Calculations on the (121) surface of Au4Y [I4/m] with the study of adsorption in HSE06+D4 (starting from r2SCAN's structures) yield an E_ads(O) from HSE06+D4 of 0.64 eV.
Calculations on Mn2FeNbO6 [R3] with r2SCAN+U+rVV10 yield a compression modulus of 175 GPa.
Calculations on calcite lutetium orthoborate [R-3c] with r2SCAN yield a volume per atom of 11.3 Å3/atom. Experiment gives it a volume of 11.31 Å³/atom (diffraction).
With r2SCAN+rVV10, we obtain for platinum dibismuthide [I4/mmm] an E_form of -0.08 eV per atom.
With r2SCAN+rVV10, we obtain for MgO [Fm-3m] a volume per atom of 9.2 Å3/atom. Measurements on it find a volume of 9.34 Å³/atom (296 K, diffraction).
With r2SCAN+rVV10, we obtain for Ti2VW [Fm-3m] a calculated bandgap energy of 0.00 eV.
Calculations on CrNb4S4 [I4/m] with HSE06 yield a calculated bandgap energy of 0.00 eV.
With r2SCAN, we obtain for C4Hf2LuTa [R-3m] a calculated bandgap energy of 0.00 eV.
Calculations on As2BrCuFInO4 [P-1] with r2SCAN+rVV10 yield a volume per atom of 16.6 Å3/atom.
With r2SCAN, we obtain for the (110) surface of Al12As16Ga4Li [I-43m] an adsorption energy of the undissociated NH3 molecule with the r²SCAN meta-GGA of -1.63 eV.
With r2SCAN+rVV10, we obtain for As2O5 [Pnma] a density of 4.81 g/cm^3, a decomposition energy (negative if stable) of 57 meV atom⁻¹ and a cohesive energy of 4.12 eV per atom. In experiments on As2O5 (P212121), the cohesive energy is 4.0329 eV per atom (0 K). In experiments on As2O5 (amorphous), the density is 4.32 g/cm³ (298 K).
With r2SCAN, we obtain for the (11-20) surface of Ba3TiSnS7 [P63] an ionization energy of 3.79 eV.